Compound & Space group & Case & Method & Atomic volume [A^3/atom] & experimental value \\
\hline
PtIr & Pmmn & - & HSE06 & 15 & - \\
VIrNi & P63/mmc & - & PBEsol & 12 & - \\
tetragonal intermetallic Rh2CuAl & P4mm, tetragonal & - & r2SCAN+rVV10 & 13 & - \\
hexagonal intermetallic WPtCu & P-6m2, hexagonal & - & BLYP & 15 & - \\
TaNbN & P4/nmm & - & optPBE-vdW & 13 & - \\
antiperovskite Ca3NBi & Pm-3m & - & PBEsol & 23 & volume 23.36 Å³/atom (diffraction) \\
CaMg2Pt2 & I4/mmm & - & HSE06 & 21 & - \\
cubic intermetallic MoZn7 & Fm-3m, cubic & - & r²SCAN & 14 & - \\
CoNiGe2Si2 & R-3m & - & HSE06 & 14 & - \\
rhombohedral ScGeSbTe4 & R3m, rhombohedral & biaxial ε∥ = +3%, (0001) plane & r2SCAN+rVV10 & 31 & - \\
tetragonal ordered Mo0.5W1.5Nb & P4/mmm, tetragonal & - & HISS & 16 & - \\
Bi2O2S & Pnnm & - & r²SCAN & 18 & - \\